When scrutinyite (PbO₂) (-1% biaxial strain in the (100) plane) is calculated with DFT-LDA (remark: doubtful: it relaxed to a cell whose proportions differ from the given one's by over 8%), the lowest q = 0 optical phonon frequency ν_opt (minus sign if imaginary) is 39.17 1/cm.
When SnBaS₃ (P3m1) is calculated with optB88-vdW (remark: doubtful), the electronic DOS in a window of about ±0.2 eV centered on the Fermi energy is 0.328 states/eV per atom.
When PdAg3 (I4/mmm) is calculated with DFT (PBE), the cell volume per atom is 17.1 A^3/atom.
We ran LDA+U on Cu2InGaO4 (P2/m) and found that its effective mass of electrons is 0.40 m0.
When SiGe₃ (P3m1) is calculated with DFT (PBEsol), the enthalpy of formation is 0.03 eV atom⁻¹.
When Ir₄YSrC₄ (F222) (at 4 GPa) is calculated with PET-MAD-S 1.6 (machine-learned potential), the cell volume per atom is 14.1 A^3/atom.
We ran WC on SnSiC2 (P3m1) and found that its hole effective mass (harmonic mean over directions) is 0.467 m0.
We ran PBE+D3(BJ)-ATM+SOC on VTa (P-3m1) and found that its calculated band gap Eg is 0.00 eV.
Experiment gives MgCO3 (R-3c) a volume of 9.32 Å³/atom (diffraction). We ran PET-OMat-S (machine-learned potential) on magnesite (MgCO₃) (R3̄c) and found that its cell volume per atom is 9.6 A^3/atom.
When SnSiO₄ (Cmmm) is calculated with DFT (PBEsol), the crystallographic density Dx is 5.862 g/cm³, the average nearest-neighbour interatomic distance is 1.839 Å, the a is 6.276 Å, the b-axis length is 6.437 Å, the c-axis lattice parameter is 2.956 Å and the ⟨dNN⟩ (Sn site, 6-fold coordination) is 2.040 Å.
When Pb₄ZnSe₄S₄ (R3m) is calculated with DFT (PBE), the cell volume per atom is 28.3 A^3/atom.
We ran PET-OMat-S (machine-learned potential) on Cd₃Pd (Pm3̄m) and found that its enthalpy of formation is -0.22 eV atom⁻¹.
We ran MACE-MPA-0 (machine-learned potential) on Nb₂SrBaO₆ (Fm3̄m) and found that its Hill shear modulus is 72.62 GPa, its Hill Young's modulus EH is 189.6 GPa, its elastic stiffness c11 is 308.6 GPa, its elastic stiffness c12 is 89.49 GPa, its elastic stiffness c44 is 54.83 GPa and its polycrystalline Poisson's ratio ν (Hill average) is 0.306.
When GaB₃As₄ (R3m) is calculated with MACE-MPA-0 (machine-learned potential), the cell volume per atom is 15.8 A^3/atom.
We ran MACE-MPA-0 (machine-learned potential) on LaPdGa2 (Cmmm) and found that its bulk modulus is 71 GPa.
We ran DFT (PBEsol) on SnGaFe₆ (P6̄m2) and found that its crystallographic density Dx is 8.784 g/cm³, its average nearest-neighbour interatomic distance is 2.491 Å, its a is 5.225 Å, its c-axis lattice parameter is 4.186 Å and its ⟨dNN⟩ (Fe site, 12-fold coordination) is 2.588 Å.
When Co₃MnLi₄O₈ (R3̄m) is calculated with DFT-LDA, the magnetic moment per atom is 0.13 μB per atom.
We ran DFT-LDA on MoWSe₂Te₂ (P3m1) and found that its effective mass of electrons is 0.45 m0.
We ran DFT (PBEsol) on L21 Co₂ZnGe (on the lattice of MnCo2Ge) and found that its electronic DOS in a window of about ±0.2 eV centered on the Fermi energy is 0.656 states/eV per atom, its mean Fermi velocity ⟨vF⟩ is 2.615 10⁵ m/s, its highest spin magnetic moment among all atomic sites is 0.001 μB, its isotropically averaged Drude plasma energy is 4.291 eV and its orientationally averaged ρλ figure of merit is 12.59 10⁻¹⁶ Ω m².
We ran PET-MAD-S 1.6 (machine-learned potential) on Ge₂Si₉C (P3m1) and found that its cell volume per atom is 19.0 A^3/atom.
We ran MS2 on RuFe (Pm3̄m) (remark: doubtful: it includes the strain energy of another functional's geometry) and found that its enthalpy of formation is 0.10 eV atom⁻¹.
We ran DFT (PBEsol) on GaSc₂N₃ (P3̄m1) (-0.8% uniaxial strain along [11-20]) and found that its energy difference ΔE with respect to the unstrained lattice is 0.737 meV/atom and its σ (uniaxial, tension positive) is -2.675 GPa.
We ran WC on Ta₂ScYO₈ (C2) and found that its calculated smallest direct gap is 3.880 eV.
Measurements on AgZn (Pm-3m) find a volume of 15.72 Å³/atom (diffraction). We ran r2SCAN meta-GGA on beta′-AgZn (Pm-3m) and found that its cell volume per atom is 15.6 A^3/atom.